{"compound": "Co2 Ni1 Ru1 Si8", "space_group": "Cm", "system": "+2% uniaxial strain along [001]", "method": "DFT-PBEsol", "lattice parameter along the a axis [Å]": 12.68, "lattice parameter b [Å]": 3.751, "lattice parameter c [Å]": 6.794, "theoretical density [g/cm3]": 5.224, "average nearest-neighbor distance [Å]": 2.318, "shortest Ru–neighbor distance in the first coordination shell [Å]": 2.406}
{"compound": "Ir1 Ni3 Si8", "space_group": "R3̄m", "system": "+1.2% biaxial strain in the (0001) plane", "method": "DFT-PBE", "lattice parameter along the a axis [Å]": 3.956, "lattice parameter c [Å]": 37.82, "theoretical density [g/cm3]": 5.764, "average nearest-neighbor distance [Å]": 2.368, "shortest Ir–neighbor distance in the first coordination shell [Å]": 2.446, "distance from iridium to the furthest atom in its first coordination sphere [Å]": 2.463}
{"compound": "Cs1 In1 Pd1", "space_group": "F4̄3m", "system": "at 1.5 GPa", "method": "DFT-PBE", "lattice parameter along the a axis [Å]": 7.335, "theoretical density [g/cm3]": 5.961, "average nearest-neighbor distance [Å]": 3.176, "average of the 4 shortest interatomic distances from the Cs site [Å]": 3.176}
{"compound": "N4 Nb1 Ti2 V1", "space_group": "R3m", "method": "DFT-PBEsol", "lattice parameter along the a axis [Å]": 2.978, "lattice parameter c [Å]": 29.33, "theoretical density [g/cm3]": 6.536, "average nearest-neighbor distance [Å]": 2.088, "shortest N–neighbor distance in the first coordination shell [Å]": 2.051, "distance from nitrogen to the furthest atom in its first coordination sphere [Å]": 2.186}
{"compound": "C1 Ge1 Si2", "space_group": "P3m1", "method": "DFT-PBE", "lattice parameter along the a axis [Å]": 3.470, "lattice parameter c [Å]": 5.977, "theoretical density [g/cm3]": 3.751, "average nearest-neighbor distance [Å]": 2.054}
{"compound": "In1 S1", "space_group": "P6₃/mmc", "system": "started as P63/mmc", "observed": "In1 S1 (Pnnm): density = 5.18 g/cm³", "method": "PBE+D3(BJ)", "lattice parameter along the a axis [Å]": 3.869, "lattice parameter c [Å]": 16.12, "theoretical density [g/cm3]": 4.668, "average nearest-neighbor distance [Å]": 2.528, "smallest separation between any indium atom and another atom [Å]": 2.528}
{"compound": "Cd6HgTe7", "space_group": "R3m", "system": "-1.5% uniaxial strain along [0001]", "method": "DFT-PBE", "lattice parameter along the a axis [Å]": 4.713, "lattice parameter c [Å]": 79.17, "theoretical density [g/cm3]": 5.785, "average nearest-neighbor distance [Å]": 2.858, "shortest Te–neighbor distance in the first coordination shell [Å]": 2.855, "distance from tellurium to the furthest atom in its first coordination sphere [Å]": 2.876}
{"compound": "h-BN-type MgO", "system": "-2.4% biaxial strain in the (11-20) plane", "observed": "unstrained MgO (periclase, Fm-3m): density = 3.58 g/cm³ (298 K)", "method": "DFT-PBE", "lattice parameter along the a axis [Å]": 3.479, "lattice parameter c [Å]": 4.129, "theoretical density [g/cm3]": 3.017, "average nearest-neighbor distance [Å]": 2.033, "shortest Mg–neighbor distance in the first coordination shell [Å]": 2.033, "distance from magnesium to the furthest atom in its first coordination sphere [Å]": 2.064}
{"compound": "Ni1 Si4 Ti1", "space_group": "P2/c", "system": "at 10 GPa", "method": "DFT-PBEsol", "lattice parameter along the a axis [Å]": 5.557, "lattice parameter b [Å]": 4.446, "lattice parameter c [Å]": 5.931, "theoretical density [g/cm3]": 4.973, "average nearest-neighbor distance [Å]": 2.417, "shortest Ti–neighbor distance in the first coordination shell [Å]": 2.526}
{"compound": "Al2 La1 Lu1 O6", "space_group": "P3̄m1", "system": "at 12 GPa", "method": "DFT-r2SCAN", "lattice parameter along the a axis [Å]": 3.448, "lattice parameter c [Å]": 11.32, "theoretical density [g/cm3]": 6.612, "average nearest-neighbor distance [Å]": 1.906, "shortest Lu–neighbor distance in the first coordination shell [Å]": 2.205, "distance from lutetium to the furthest atom in its first coordination sphere [Å]": 2.205}
{"compound": "ordered Si₀.₅Ge₀.₅", "space_group": "C2/m", "method": "DFT-r2SCAN", "lattice parameter along the a axis [Å]": 17.09, "lattice parameter b [Å]": 3.925, "lattice parameter c [Å]": 7.841, "theoretical density [g/cm3]": 3.921, "average nearest-neighbor distance [Å]": 2.384, "cell angle beta (conventional cell) [degrees]": 103.3}
{"compound": "monoclinic RbTaO₃", "system": "+2.4% uniaxial strain along [010]", "observed": "RbTaO3 (C2/m): a = 9.589, b = 8.505, c = 8.135 Å (X-ray diffraction, on the paper's own axes)", "method": "DFT-PBEsol", "lattice parameter along the a axis [Å]": 9.533, "lattice parameter b [Å]": 8.720, "lattice parameter c [Å]": 8.067, "theoretical density [g/cm3]": 6.254, "average nearest-neighbor distance [Å]": 2.092, "shortest O–neighbor distance in the first coordination shell [Å]": 1.823}
{"compound": "Ta3CN2", "space_group": "Amm2", "system": "+2.4% uniaxial strain along [100]", "method": "DFT-PBEsol", "lattice parameter along the a axis [Å]": 2.982, "lattice parameter b [Å]": 9.115, "lattice parameter c [Å]": 5.143, "theoretical density [g/cm3]": 13.85, "average nearest-neighbor distance [Å]": 2.089, "shortest Ta–neighbor distance in the first coordination shell [Å]": 2.032}
{"compound": "F4 K2 Mn1", "space_group": "I4/mmm", "observed": "a = 4.2 Å (tetragonal, X-ray powder diffraction), density = 3 g/cm³ (K2NiF4 type, pycnometry)", "method": "DFT-PBEsol", "lattice parameter along the a axis [Å]": 4.156, "lattice parameter c [Å]": 13.13, "theoretical density [g/cm3]": 3.063, "average nearest-neighbor distance [Å]": 2.221}
{"compound": "Bi2Te3", "system": "sheet", "method": "DFT-PBE", "lattice parameter along the a axis [Å]": 4.431, "average nearest-neighbor distance [Å]": 3.123, "vertical distance between the top and bottom atoms [Å]": 7.567}
{"compound": "Bi2Co4O9", "space_group": "Pbam", "method": "PBE+U", "lattice parameter along the a axis [Å]": 7.706, "lattice parameter b [Å]": 8.347, "lattice parameter c [Å]": 5.878}